Crystal & Space group & Case & Functional & Remark & Result & observed \\
\hline
Ca4Cd4SiGe3 & I4mm & - & HSE06 & doubtful & density of states within about 0.4 eV of the Fermi level 0.145 states/eV per atom & - \\
hafnium sulfide (HfS2) & Pca21 & - & PBEsol & without LO-TO splitting & top optical phonon 380 cm⁻¹ & HfS2 (P-3m1): highest zone-centre phonon = 338 cm⁻¹ (Raman at room temperature) \\
In2Al3As5 & I-4m2 & - & r2SCAN & - & computed band gap 1.41 eV & - \\
intermetallic PdAuCuSn2 & P3m1 & - & MS1 & - & energy of formation -0.28 eV per atom & - \\
ordered Si0.5Sn0.5 & P63mc & - & PET-MAD-S 1.6+D3(BJ) (machine-learned potential) & - & mean lattice thermal conductivity at 300 K 58.15 W/(m K); lattice thermal conductivity across the c axis at 300 K 57.65 W/(m K); lattice thermal conductivity along the c axis at 300 K 59.17 W/(m K); mean lattice thermal conductivity at 300 K with a single isotope of each element 66.85 W/(m K) & - \\
hafnium niobium carbide (HfNbC) & Fmmm & - & HSE06 & without LO-TO splitting & top optical phonon 522 cm⁻¹ & - \\
intermetallic NbPt3 & Pm-3m & - & r2SCAN & - & density 17.95 g/cm³; mean distance to the nearest neighbour 2.810 Å; lattice constant a 3.974 Å; mean distance from the Pt site to its 12 nearest neighbours 2.810 Å & - \\
ordered Mg0.25Zn0.75O & Cmmm & -3.6% [100] uniaxial strain, lateral dimensions fixed & rigid-ion Morse (force field) & - & energy relative to the unstrained cell 13.64 meV/atom; uniaxial stress, positive in tension -13.88 GPa & - \\
Ti2HfMo2 & R-3m & - & r2SCAN & - & density of states within about 0.2 eV of the Fermi level 1.074 states/eV per atom; Drude plasma energy (mean over directions) 3.779 eV; Drude plasma energy (in the basal plane) 3.305 eV; Drude plasma energy (along c) 4.582 eV; resistivity times mean free path, ρλ (mean over directions) 10.61 10⁻¹⁶ Ω m²; resistivity times mean free path, ρλ (in the basal plane) 12.44 10⁻¹⁶ Ω m² & - \\
intermetallic ScPtSn & P63mc & - & optPBE-vdW & - & volume 20.6 Å³ per atom & ScPtSn (P-62c): volume = 19.13 Å³/atom (diffraction) \\
SrBi2S4 & R-3m & - & r2SCAN+rVV10 & without LO-TO splitting & top optical phonon 270 cm⁻¹ & - \\
palladium nickel germanide (Pd2NiGe4) & R-3m & - & r2SCAN & - & energy of formation -0.20 eV per atom & - \\
LaMnSbO6 & P312 & under biaxial strain of -1% in the (10-10) plane & mBJ & - & largest spin moment on one atom 2.563 μB & - \\
Th4N4Cl3F & Cm & - & r2SCAN & doubtful: the cell and its end members may not have kept one structure & energy of mixing from ThNF and ThNCl in the R-3m structure 22.20 meV/atom & - \\
SiBr3 & R-3 & at 1 GPa & HSE06+D3 & - & lowest optical phonon at the zone centre (negative if imaginary) 28.91 cm⁻¹ & - \\
barium calcium sulfide (BaCa2S3) & P-3m1 & - & HLE17 & - & mean electron mass 0.54 electron masses & - \\
magnesium cadmium telluride (MgCd5Te6) & C222 & under +1.5% shear between [010] and [001] & SevenNet-l3i5 (machine-learned potential) & without LO-TO splitting & top optical phonon 229 cm⁻¹ & - \\
Rb3KI4 & Cmmm & - & r2SCAN & - & energy of formation -1.84 eV per atom & - \\
Ga3AlPN3 & Pm & +0.8% uniaxial strain parallel to [100] & r2SCAN & - & energy relative to the unstrained cell 0.774 meV/atom; uniaxial stress, positive in tension 2.368 GPa & - \\
intermetallic Sc4RuCo & I422 & - & HSE03 & - & density of states within about 0.2 eV of the Fermi level 0.752 states/eV per atom & - \\
Sc3GaSe4Te2 & C2 & - & HSE12s & - & hole mass (harmonic mean over directions) 0.243 m_e & - \\
Mn2Co3In & Cmmm & - & PET-OMat-S (machine-learned potential) & - & lowest optical phonon at the zone centre (negative if imaginary) 95.54 cm⁻¹ & - \\
intermetallic CaZnAl4 & F-43m & - & WC & - & computed band gap 0.00 eV & - \\
intermetallic MnFePtGa & F-43m & - & r2SCAN & doubtful & energy of formation -0.34 eV per atom & - \\
titanium zinc aluminum silicide (Ti3ZnAl3Si2) & P-62m & - & HSE06 & - & computed band gap 0.00 eV & - \\
AlAgCu2 & P4mm & - & MACE-MPA-0 (machine-learned potential) & - & bulk modulus 108 GPa & - \\
mercury tin gallium fluoride (HgSnGaF6) & P3 & - & HSE06 & - & density of states within about 0.2 eV of the Fermi level 0.295 states/eV per atom & - \\
intermetallic BaScMg2In2 & P-3m1 & - & PBEsol & - & bulk modulus 39 GPa & - \\
BN & P-6m2 & +0.5% uniaxial strain parallel to [0001] & r2SCAN+rVV10 & doubtful & lattice constant c 6.539 Å & unstrained BN (α, hexagonal, P-6m2): a = 2.504, c = 6.661 Å \\
strontium yttrium silicide (Sr3YSi4) & Cm & - & LDA & - & energy of formation -0.57 eV per atom & - \\
zinc thallium tin arsenide (ZnTl2SnAs4) & I-42m & - & PBEsol & - & bulk modulus 53 GPa & - \\
HfZrS3Se & Pm & -1% uniaxial strain along [001] & r2SCAN+D3(BJ) & - & lowest optical phonon at the zone centre (negative if imaginary) 66.19 cm⁻¹ & - \\